{"formula": "RbCs4I3Br2", "sg": "P4/mmm", "xc": "DFT-PBEsol", "remark": "without LO-TO splitting", "highest phonon wavenumber at q = 0 (without LO–TO splitting) [cm⁻¹]": 103}
{"formula": "PZT 50/50 (Pb2ZrTiO6)", "sg": "I4/m", "case": "-1.5% isotropic strain within the (001) plane", "xc": "DFT-PBE", "hole effective mass mh* harmonically averaged over directions [m_0]": 0.490, "elastic strain energy [meV per atom]": 5.241, "direction-averaged in-plane stress σip (positive for tension) [GPa]": -4.109}
{"formula": "Mg5STe4", "sg": "R3m", "xc": "DFT-PBE", "cell volume per atom [Å3/atom]": 32}
{"formula": "Cd7S6Se", "sg": "R3m", "case": "-1.5% isotropic strain within the (0001) plane", "xc": "rSCAN", "hole effective mass mh* harmonically averaged over directions [m_0]": 0.441}
{"formula": "2H-tin(IV) sulfide", "xc": "DFT (LDA)", "cell volume per atom [Å3/atom]": 22}
{"formula": "scandium aluminate (ScAlO3)", "sg": "R3c", "experiment": "ScAlO3 (Pnma): volume 9.30 Å³/atom (293 K, diffraction)", "xc": "DFT-PBE", "cell volume per atom [Å3/atom]": 10}
{"formula": "SiGe", "sg": "Pmma", "case": "-1% biaxial strain in the (010) plane", "xc": "DFT-PBEsol", "longest Ge–neighbour distance in the first coordination sphere [angstrom]": 2.426, "perpendicular strain ε⊥ along the (010) normal [%]": 0.534}
{"formula": "Sr2TiSnO6", "sg": "Fm-3m", "case": "on the lattice of Ba2TiSnO6", "xc": "DFT-PBEsol", "calculated bandgap energy [eV]": 2.9}
{"formula": "TiSiC2", "sg": "P3m1", "xc": "DFT-HSE06", "calculated bandgap energy [eV]": 1.7}
{"formula": "RbCa4AsO3", "sg": "P-6m2", "case": "uniaxial ε_[0001] = +1.6%, ε⊥ = 0", "xc": "DFT-PBE", "lowest zone-center optical phonon frequency (negative if imaginary) [cm⁻¹]": -29.85, "mean electronic dielectric constant ε∞": 4.374, "isotropically averaged refractive index n(λ → ∞)": 2.091}
{"formula": "Co2NiFe", "sg": "I4/mmm", "xc": "PET-OMat-S (machine-learned potential)", "remark": "without LO-TO splitting", "highest phonon wavenumber at q = 0 (without LO–TO splitting) [cm⁻¹]": 263}
{"formula": "CuAu-ordered Ga2PAs", "xc": "PET-OMat-S (machine-learned potential)", "cell volume per atom [Å3/atom]": 22}
{"formula": "Al3NP2", "sg": "P3m1", "xc": "B3LYP", "calculated bandgap energy [eV]": 1.5}
{"formula": "Zr3TiO6Se2", "sg": "Pm", "xc": "DFT-HSE06", "calculated minimum direct band gap [eV]": 2.126}
{"formula": "In4GaAlN6", "sg": "P3m1", "xc": "GFN1-xTB (tight binding)", "G_Hill [GPa]": 32.21, "modulus of elasticity (Hill average) [GPa]": 85.50, "C11 [GPa]": 127.1, "C12 [GPa]": 59.12, "C13 [GPa]": 55.78, "C33 [GPa]": 148.6}
{"formula": "Pb2SSe", "sg": "Amm2", "xc": "rVV10", "remark": "doubtful", "conduction-band effective mass [m_0]": 0.18}